First-principles data

WMoSe2Te2 (P3m1) / PBE+D3(BJ) / hole mass (harmonic mean over directions): 1.032 m_e
ZnGa2Se4 (Ama2), -0.5% biaxial strain in the (001) plane / DFT-PBEsol / lattice constant a: 7.742 Å / lattice constant b: 7.731 Å / lattice constant c: 10.95 Å / density: 5.279 g/cm³ / mean distance to the nearest neighbour: 2.403 Å / shortest distance from Se to its first shell of neighbours: 2.366 Å; vs measured: unstrained ZnGa2Se4 (phase not stated): density 5.13 g/cm³ (pycnometry)
delta-WN (P-6m2) / AM05 (remark: without LO-TO splitting) / highest zone-center phonon frequency: 491 cm-1
trigonal ordered In0.25Sc0.5Al0.25N (P3m1, No. 156) / DFT-PBEsol / calculated smallest direct gap: 1.643 eV
AuI, sheet / DFT-r2SCAN (remark: doubtful: it relaxed to a cell whose proportions differ from the given one's by over 8%) / electron affinity: 2.9 eV
orthorhombic Sr2OCl2 (Cmmm, No. 65), under 1.5 GPa / DFT-r2SCAN / mean electron effective mass: 0.63 m_e
CdCuGa4O8 (F-43m) / DFT-PBEsol / formation energy: -1.6 eV/atom
2H-LiNbS2, -2.4% [11-20] uniaxial strain / GW (G0W0 from PBE) / calculated band gap: 1.1 eV
hexagonal Nb3FeCo8 intermetallic (P63mc, No. 186) / DFT-PBE / largest spin moment on one atom: 1.980 μB
monoclinic lithium chromium oxide (C2/m, No. 12) / DFT-PBEsol / volume: 8 Å³/atom; vs measured: LiCrO2 (R-3m): volume 8.76 Å³/atom (diffraction)
Sb2Te3 (R-3m), at 1.5 GPa / r2SCAN+rVV10 (remark: doubtful: the gap is so narrow that the bands may be crossed or inverted) / calculated smallest direct gap: 0.121 eV
zirconium nitride chloride, nanosheet, in-plane uniaxial ε = -0.75%, ⊥ shortest lattice translation / DFT-r2SCAN / lowest optical phonon at the zone centre (negative if imaginary): 119.4 cm⁻¹
trigonal titanium tantalum aluminum carbide (Ti3Ta3Al2C4) (P3m1, No. 156), -0.5% (10-10) biaxial strain / MACE-MPA-0 (machine-learned potential) / volume: 13 Å³/atom
rhombohedral samarium cobalt phosphide (SmCo3P7) (R-3c, No. 167) / DFT-PBE / formation energy: -0.3 eV/atom
orthorhombic ordered Ge0.75Si0.25 (Pmn21, No. 31), +1.5% [001] uniaxial strain / DFT-r2SCAN / calculated smallest direct gap: 0.183 eV
trigonal titania (P3121, No. 152) / DFT-PBEsol (remark: without LO-TO splitting) / highest zone-center phonon frequency: 975 cm-1; vs measured: TiO2 (rutile, P42/mnm): highest zone-centre phonon 826 cm⁻¹ (Raman-active B2g mode)
rock salt tantalum mononitride / PBEsol+SOC / density of states at the Fermi level: 0.404 states/eV per atom / mean Fermi velocity: 9.411 10⁵ m/s
tetragonal CoAl5 intermetallic (P4/mmm, No. 123) / EAM (force field) / bulk modulus: 82 GPa
hafnium vanadium selenide (HfVSe4), nanosheet, biaxial in-plane strain ε = +1% / DFT-PBEsol / mean distance to the nearest neighbour: 2.542 Å / height between the outermost atoms: 3.187 Å / shortest distance from Hf to its first shell of neighbours: 2.628 Å / longest distance from Hf to its first shell of neighbours: 2.633 Å
monoclinic hafnium platinum sulfide (HfPtS4) (P2/m, No. 10) / GW (G0W0 from PBE) (remark: doubtful: the step to a band edge, which was taken from another method's bands, may not hold here) / calculated band gap: 1.3 eV
orthorhombic AlB3N3P (Pmm2, No. 25) / PBE+D3(BJ) / hole mass (harmonic mean over directions): 0.791 m_e
cubic ordered Ga0.75Al0.25N (P-43m, No. 215) / rSCAN / volume: 11 Å³/atom
cubic calcium gold nitride (Ca2AuN) (Fm-3m, No. 225), under 5 GPa / DFT-PBE / volume: 18 Å³/atom; vs measured: Ca2AuN (Cmcm) at ambient pressure: volume 19.89 Å³/atom (diffraction)
tetragonal magnesium lanthanum aluminum oxide (MgLaAlO4) (I4mm, No. 107) / DFT-PBEsol / density: 5.092 g/cm³ / mean distance to the nearest neighbour: 1.887 Å / lattice constant a: 3.820 Å / lattice constant c: 11.36 Å / mean distance from the Al site to its first shell of neighbours: 1.814 Å
trigonal Sn3TiS2Se6 (P-3m1, No. 164) / PET-OMAD-S+D3(BJ) (machine-learned potential) (remark: without LO-TO splitting) / highest zone-center phonon frequency: 336 cm-1
α-BFO, ε = +3% along [0001], all other strain components zero / HSE03 (remark: not the ground state) / net magnetic moment: 1.0 μB/atom; vs measured: BiFeO3 (perovskite): saturation moment per atom 0.01 μB (in a saturating field, 5 K, weak ferromagnetism of canted antiferromagnet, epitaxial film, SQUID magnetometry)
MoAl3 (I4/mmm) / DFT-r2SCAN / density of states within about 0.2 eV of the Fermi level: 0.663 states/eV per atom / mean Fermi velocity: 3.624 10⁵ m/s
one-dimensional long-period superstructure PdCu3 (P4/mmm, No. 123), under 3 GPa / DFT-PBEsol / calculated band gap: 0.0 eV; vs measured: PdCu3 (Fm-3m) at ambient pressure: band gap 0 eV (a metal, no gap)
trigonal Be3Zn3SSe5 (P3m1, No. 156) / DFT-PBEsol / density: 4.700 g/cm³ / mean distance to the nearest neighbour: 2.279 Å / lattice constant a: 3.765 Å / lattice constant c: 18.71 Å / mean distance from the Be site to its 4 nearest neighbours: 2.271 Å
chromium disulfide, nanosheet / DFT-PBE / lowest optical phonon at the zone centre (negative if imaginary): 260.1 cm⁻¹
NaF (Fm-3m), on the lattice of AgF / HSEsol+SOC / calculated band gap: 7.5 eV; vs measured: unstrained NaF (NaCl structure, Fm-3m): band gap 11.6 eV
trigonal Mg3SSeTe (P3m1, No. 156), under 2 GPa / DFT-PBE / hole mass (harmonic mean over directions): 0.463 m_e